## ZnIn3AsSe4 in P1
r2SCAN meta-GGA results
electronic permittivity by r2SCAN: 7.58

## zinc-blende InP in F-43m
r2SCAN meta-GGA results
computed band gap: 1.01 eV
measured: band gap 1.35 eV (300 K)

## CdAg2SiS4 in Pc
HSE06 hybrid DFT results
computed band gap: 2.60 eV
measured: CdAg2SiS4 (Pmn21): band gap 2.56 eV (powder, diffuse reflectance)

## SbTe in P-3m1
vdW-DF3-opt2 results
net magnetic moment: 0.00 μB/atom

## Sc5Si3 in P63/mcm, S_i
r2SCAN meta-GGA results
binding energy of one added S atom: 3.72 eV
volume that one added S atom takes up: 10.0 Å³
change of the cell's net moment with one S atom added: 0.00 μB

## LiAlTiO4 in Imma
r2SCAN meta-GGA results
formation energy: -3.11 eV/atom

## Sn2MoNb4Si in I4/mcm, (211) surface
r2SCAN meta-GGA results
surface energy: 1.87 J/m2

## Bi2O2(SO4) in C2/c, (111) surface
r2SCAN meta-GGA results
surface energy: 0.46 J/m2

## hexagonal Mg2Ni in P6222
r2SCAN meta-GGA results
shear modulus: 32 GPa
Young's modulus: 84 GPa

## Rb2SiTe5 in I4/mcm
r2SCAN+rVV10 results
shear modulus: 11 GPa
Young's modulus: 27 GPa

## Co24Mn5 in I-43m
r2SCAN meta-GGA results
net magnetic moment: 2.14 μB/atom

## Bi8Zn16V7SbO48 in P1
HSE06 hybrid DFT results
computed band gap: 4.03 eV

## Cd2HgTe2S in Cmc21
r2SCAN+rVV10 results
density: 6.32 g/cm³
energy above competing phases: 55 meV/atom
cohesive energy: 2.35 eV/atom

## Ti4N3 in Pm-3m
r2SCAN meta-GGA results
largest atomic moment: 0.24 μB
magnetisation: 0.19 T
size of the spin polarisation at Fermi level: 19 %
lead of parallel spins over the best other order: 6 meV per magnetic atom

## K2Sb4S7 in C2/c, neutral Vac_S
r2SCAN meta-GGA results
change of the net moment by a vacancy: 0.00 μB

## MgZn2Te3 in Cc
HSE06 hybrid DFT results
computed least direct gap: 2.52 eV

## Pt2Nd3 in R-3
r2SCAN+rVV10 results
formation energy: -1.00 eV/atom

## InBa4SbO8 in Cmmm
r2SCAN meta-GGA results
shear modulus: 52 GPa
Young's modulus: 133 GPa

## Cu2CaO4 in I41/a
DD-r2SCANH with spin-orbit coupling results
computed band gap: 2.07 eV

## MoCr7Ho8O32 in I222
r2SCAN meta-GGA results
shear modulus: 52 GPa
Young's modulus: 139 GPa

## Ruddlesden-Popper MnCa2O4 in I41/acd
r2SCAN meta-GGA results
elongation of the equilibrium shape: 1
flatness of the equilibrium shape: 1.208
share of the equilibrium shape on its main form of face: 39 %
mean surface energy of the equilibrium shape: 1.07 J/m²
formation energy of a 5 nm particle: -2.712 eV per atom
sphericity of the equilibrium shape: 0.86

## PbSc3N in Pm-3m, (110) surface
r2SCAN+rVV10 results
work function: 2.98 eV

## BiNaCl4 in P2/c
r2SCAN meta-GGA results
density: 3.63 g/cm³
energy above competing phases: -8 meV/atom
cohesive energy: 2.90 eV/atom

## Ti9C2N4 in P-3c1, (11-23) surface
DFT (PBEsol) results
work function: 4.01 eV